Crystal, Space group, System, Theory, Remark, Computed lowest direct band-gap energy E_dir [eV], experiment
1T-GeS2, P-3m1, -, GW (G0W0@PBE), -, 1.907, -
rhombohedral Ga2InScO6, R3, "ε_biax = +1.5% in the (0001) plane, all other strains zero", PBE0, -, 5.015, -
monoclinic ScLaBr4Cl2, Pm, -1.5% [001] uniaxial strain, LDA, doubtful: the cell may not be fully relaxed, 2.232, -
cubic TiSrO3, -, at the lattice parameters of BaTiO3, GW (G0W0@PBEsol), -, 3.555, "unstrained TiSrO3 (cubic perovskite, Pm-3m): smallest direct gap = 3.77 eV (single crystal, 300 K, spectroscopic ellipsometry)"
cubic perovskite RbZnF3, Pm-3m, -, HSE06@PBE, -, 7.060, -
orthorhombic GeSiO4, Cmmm, under biaxial strain of -3% in the (001) plane, PBE0@PBE, -, 6.300, -
tetragonal Cs3BrI2, P4/mmm, -, HSE06@PBE, -, 4.952, -
GeSi5N8, Pm, -, vdW-DF-cx, -, 4.078, -
monoclinic Al4In4As7Sb, Pm, under biaxial strain of +0.5% in the (001) plane, HSE06@PBE, -, 0.894, -
γ-GeTe, Pnma, -, r2SCAN+rVV10, -, 0.359, -
monoclinic Zn3CdO4, Cm, -, HSE06@PBE, -, 1.863, "Zn3CdO4 (alloy, P63mc): band gap = 2.46 eV (film, near-band-edge luminescence)"
rhombohedral Sn2ZnMgO6, R3, -, PBEsol, -, 2.034, -
Zn2NCl, P3m1, "+3% biaxial strain in the (0001) plane, other dimensions held", HSE06, -, 1.163, unstrained Zn2NCl (Pna21): band gap = 3.21 eV
tetragonal NbAlO4, I4_1/a, -, HSE06@PBE, -, 5.108, -
tetragonal CaLi4Se2I2, P4/mmm, at the lattice parameters of Li4SrSe2I2, GW (G0W0@PBE), -, 4.627, -
trigonal LiYOSe, P3m1, at the lattice parameters of YLiOTe, GW (G0W0@PBE), -, 2.288, -
skutterudite IrSb3, -, +0.8% [111] uniaxial strain, r2SCAN, -, 0.323, -
Ga2TeSe, R3m, -, r2SCAN+D3(BJ), -, 0.649, "GaTe0.5Se0.5 (alloy, monoclinic, C2/m): band gap = 1.8 eV (nanostructure, photoluminescence)"
orthorhombic TiZr2HfO8, C222, "ε = +1.6% along [001], all other strain components zero", r2SCAN, -, 3.365, -
A-type Lu2O3, P-3m1, -, GW (G0W0@PBE), doubtful, 4.173, Lu2O3 (Ia-3): band gap = 5.5 eV
MgZn4S5, R3m, +3% biaxial strain in the (0001) plane, LDA, -, 1.878, -
layered hexagonal AlN, P63/mmc, -0.75% biaxial strain in the (10-10) plane, GW (G0W0@PBE), -, 4.836, "AlN (F-43m): smallest direct gap = 5.93 eV (film, spectroscopic ellipsometry)"
monoclinic Ge4Se3Te, Pm, -, PBE0@PBE, -, 1.728, -
GeBiSbTe4, -, "ultrathin sheet, in-plane εxx = εyy = +2%", HSE06@PBE, -, 0.817, -